Calculated properties

Crystal, Symmetry, Case, Method, Remark, Result, lab value
platinum(IV) oxide, Fm-3m, -, DFT (r2SCAN), doubtful, density 11.98 g/cm3, PtO2 (phase not stated): density = 10200 kg/m³ (298 K)
ordered Hf0.5Zr0.5O2, Pmmn, +1.5% biaxial strain in the (001) plane, PBE0@PBE, -, calculated direct band gap 6.806 eV, -
Pb2RuTaO6, Pmm2, -, r²SCAN+rVV10, -, DOS near EF (about ±0.2 eV) 0.212 states/eV per atom; spin polarization around the Fermi energy -95.43 %; largest local magnetic moment (spin contribution) 0.767 μB, -
ordered Sn0.25Ge0.75O2, P2, +2% uniaxial strain along [001], optB88-vdW, -, calculated band-gap energy 0.95 eV, -
TaHfN2, P-6m2, on the lattice of HfWN2, DFT (PBE), -, lowest zone-center optical phonon frequency (negative if imaginary) 121.1 1/cm, -
WS2, P63/mmc, +1.2% biaxial strain in the (0001) plane, DFT-LDA, -, "E_strain 4.309 meV atom⁻¹; average in-plane normal stress (+ tensile, − compressive) 3.642 GPa", -
In2Al5AsSb4P2, Cm, +1% uniaxial strain along [100], HSE06+D3(BJ)-ATM, -, calculated direct band gap 1.264 eV, -
elemental selenium, P3121, +2% uniaxial strain along [0001], PET-OMat-S+D3(BJ) (machine-learned potential), -, lowest zone-center optical phonon frequency (negative if imaginary) 112.3 1/cm, -
FePbRbF5, Imma, -, DFT (r2SCAN), -, largest local magnetic moment (spin contribution) 4.100 μB, -
NbZr2HfO8, Pmm2, -1.6% uniaxial strain along [001], DFT (PBE), -, maximum distance from Hf to its first-shell neighbors 2.076 Å; mean ε_trans 0.168 %, -
tetragonal strontium titanium oxide, I4/mcm, "-3% biaxial strain in the (001) plane, other dimensions held", DFT-LDA, -, lowest zone-center optical phonon frequency (negative if imaginary) 114.8 1/cm, -
manganese(IV) oxide, Fd-3m, -1.5% biaxial strain in the (001) plane, DFT (PBEsol), -, average volume per atom 10.6 Å³/atom, unstrained MnO2 (P42/mnm): volume = 9.24 Å³/atom (diffraction)
In2AlP3, I-4m2, -, DFT (PBE), -, mh* (harmonic average over directions) 0.202 m0; G_VRH 35.72 GPa; E_Hill 90.98 GPa; elastic stiffness coefficient c11 122.8 GPa; elastic stiffness coefficient c12 28.04 GPa, -
ordered GeS0.5Se0.5, -, 2D sheet, DFT (PBEsol), -, in-plane ⟨Y2D⟩ 43.35 N/m, -
TiTaCN, R3m, -, revPBE, -, calculated band-gap energy 0.00 eV, -
Ga2Zn2C3, R3m, -, DFT (PBEsol), -, formation energy from the elements 0.81 eV/atom, -